{"compound": "tetragonal Sm₄SbSe₃", "space_group": "I4/mmm", "system": "-1% biaxial strain in the (001) plane", "method": "HSE06", "remark": "doubtful: the cells may be in different spin or electronic states, so their differences needn't come from the stated change", "density of states within about 0.2 eV of the Fermi energy [states/eV per atom]": 0.498, "spin polarization near the Fermi level [%]": 99.05, "maximum spin magnetic moment on a single atom [μB]": 5.802}
{"compound": "tetragonal Cs₂Ca₂PAs", "space_group": "P4mm", "system": "on the lattice of Cs2Sr2PAs", "method": "MACE-MPA-0 (machine-learned potential)", "second-order elastic constant C44 [GPa]": 5.08, "Poisson's ratio ν_H in the Hill approximation": 0.255, "polycrystalline longitudinal sound velocity [km/s]": 2.542, "transverse elastic wave velocity in the polycrystal [km/s]": 1.458, "elastic Debye temperature θ_D [K]": 141.5}
{"compound": "tetragonal ordered AlP₀.₄As₀.₆", "space_group": "I4̄m2", "system": "at 2 GPa", "method": "GGA-PBEsol", "median optical transition energy [eV]": 4.523}
{"compound": "YbNiIn2", "space_group": "Cmcm", "expt.": "volume = 21.08 Å³/atom (diffraction)", "method": "GGA-PBEsol", "atomic volume [Å³/atom]": 20.2}
{"compound": "tetragonal RuPt₃Al₄", "space_group": "P4/mmm", "method": "MACE-MPA-0 (machine-learned potential)", "enthalpy of formation [eV atom⁻¹]": -0.93}
{"compound": "tetragonal BaNi₂Sb₂", "space_group": "I4/mmm", "method": "GGA-PBEsol", "atomic volume [Å³/atom]": 22.0}
{"compound": "trigonal VTi₂S₂Se₄", "space_group": "P3m1", "method": "r2SCAN+D3(BJ)", "atomic volume [Å³/atom]": 21.1}
{"compound": "cubic Cu₂Sn₃Pb", "space_group": "Pn3̄m", "method": "r²SCAN", "atomic volume [Å³/atom]": 22.9}
{"compound": "orthorhombic W₃Mo₄", "space_group": "Fmm2", "system": "-1.6% uniaxial strain along [001]", "method": "PBEsol+DMFT", "largest long-lived d-shell local moment in the paramagnetic state [μB]": 0.073, "maximum equal-time d-shell moment [μB]": 1.749, "effective mass enhancement": 1.064}
{"compound": "C4H12F4O2S2Sn2", "space_group": "P-1", "system": "at 4.5 GPa", "method": "rVV10", "electron effective mass [m0]": 1.37}
{"compound": "orthorhombic CuSnAgIn", "space_group": "Pmm2", "method": "SevenNet-0 (machine-learned potential)", "enthalpy of formation [eV atom⁻¹]": 0.07}
{"compound": "monoclinic BaYLiTe₃", "space_group": "P2₁/m", "method": "LAK", "remark": "doubtful", "harmonic mean of the directional hole effective masses [m0]": 0.655}
{"compound": "trigonal CdPtF₆", "space_group": "P3̄1c", "method": "GGA-PBEsol", "lowest ω_opt(Γ) (< 0 if imaginary) [cm-1]": 68.27}
{"compound": "hexagonal Zr₃Sn", "space_group": "P6₃/mmc", "method": "r²SCAN", "crystal density [g/cc]": 7.296, "mean nearest-neighbour (NN) spacing [angstrom]": 3.138, "lattice parameter along the a axis [angstrom]": 6.315, "c [angstrom]": 5.172, "average Zr-site bond length (12 nearest neighbors) [angstrom]": 3.162}
{"compound": "cubic manganese monogermanide", "space_group": "P2₁3", "method": "GGA-PBEsol", "atomic volume [Å³/atom]": 12.8}
{"compound": "hexagonal Au₆In₂SnSb", "space_group": "P6̄m2", "method": "GGA-PBEsol", "atomic volume [Å³/atom]": 21.4}
{"compound": "Sr2Au6In", "space_group": "Fm-3m", "method": "r2SCAN-L", "atomic volume [Å³/atom]": 24.5}
{"compound": "rhombohedral TlIF₆", "space_group": "R3̄m", "method": "GGA-PBEsol", "harmonic mean of the directional hole effective masses [m0]": 4.330}
{"compound": "rhombohedral BaCa₂Zn₂Ga₂", "space_group": "R3̄m", "method": "GGA-PBEsol", "enthalpy of formation [eV atom⁻¹]": -0.35}
{"compound": "orthorhombic CoPdNi", "space_group": "Imm2", "system": "+1.6% biaxial strain in the (001) plane", "method": "GGA-PBEsol", "maximum distance from Co to its first-shell neighbors [angstrom]": 2.652, "lattice strain Δd/d_0 of the (001) planes [%]": -1.394}
{"compound": "CuF2", "space_group": "I4/mmm", "expt.": "CuF2 (P21/c): volume = 11.57 Å³/atom (diffraction)", "method": "GGA-PBEsol", "remark": "not the ground state", "atomic volume [Å³/atom]": 10.2}
{"compound": "hexagonal tungsten(VI) oxide", "space_group": "P6/mmm", "system": "-1% biaxial strain in the (11-20) plane", "method": "r²SCAN", "strain energy [meV per atom]": 5.356, "average in-plane stress (σ_xx + σ_yy)/2 (tensile > 0) [GPa]": -5.428}
{"compound": "tetragonal Ag₂AlGaS₄", "space_group": "I4̄2m", "method": "r²SCAN", "electron effective mass [m0]": 0.22}
{"compound": "trigonal MgIn₂S₃", "space_group": "P3̄m1", "method": "GGA-PBEsol", "atomic volume [Å³/atom]": 20.5}
{"compound": "monoclinic ordered Ge₁.₂₅Si₁.₇₅C", "space_group": "Pm", "system": "at 20 GPa", "method": "GFN1-xTB (tight binding)", "density of states within about 0.4 eV of the Fermi energy [states/eV per atom]": 0.132}
{"compound": "triclinic C₂H₈Cl₂N₄O₂Zn", "space_group": "P1̄", "method": "r2SCAN+D3(BJ)", "enthalpy of formation [eV atom⁻¹]": -0.73}
{"compound": "rhombohedral TiVN₂", "space_group": "R3̄m", "system": "+1.2% uniaxial strain along [11-20]", "method": "r²SCAN", "c [angstrom]": 14.35, "crystal density [g/cc]": 5.766, "mean nearest-neighbour (NN) spacing [angstrom]": 2.079, "min. Ti–1NN distance [angstrom]": 2.088, "maximum distance from Ti to its first-shell neighbors [angstrom]": 2.100, "average strain perpendicular to the loading direction [%]": -0.304}
{"compound": "NiGe4", "space_group": "P3121", "method": "HSE06", "density of states within about 0.4 eV of the Fermi energy [states/eV per atom]": 0.308}
{"compound": "NiAs-type zirconium monotelluride", "expt.": "a = 3.953, c = 6.647 Å (NiAs type)", "method": "r²SCAN", "crystal density [g/cc]": 7.530, "mean nearest-neighbour (NN) spacing [angstrom]": 2.931, "lattice parameter along the a axis [angstrom]": 3.763, "c [angstrom]": 7.872, "average Zr-site bond length (6 nearest neighbors) [angstrom]": 2.931}
{"compound": "beta-BaHfP₂O₈", "method": "DD-RSH-CAM", "strong optical absorption onset E_onset at 10 μm⁻¹ [eV]": 9.210, "reflectivity at 589 nm [%]": 4.982, "real part of the complex refractive index at 589 nm": 1.575, "k (589 nm)": 0.000, "real part of the complex refractive index at 193 nm": 1.679, "k (193 nm)": 0.000}
{"compound": "monoclinic C₅H₅ClIP", "space_group": "P2₁/m", "method": "r2SCAN+D3(BJ)", "enthalpy of formation [eV atom⁻¹]": -0.02}
{"compound": "rhombohedral Mg₂SnHg₂Te₅", "space_group": "R3m", "method": "MACE-MPA-0 (machine-learned potential)", "atomic volume [Å³/atom]": 29.1}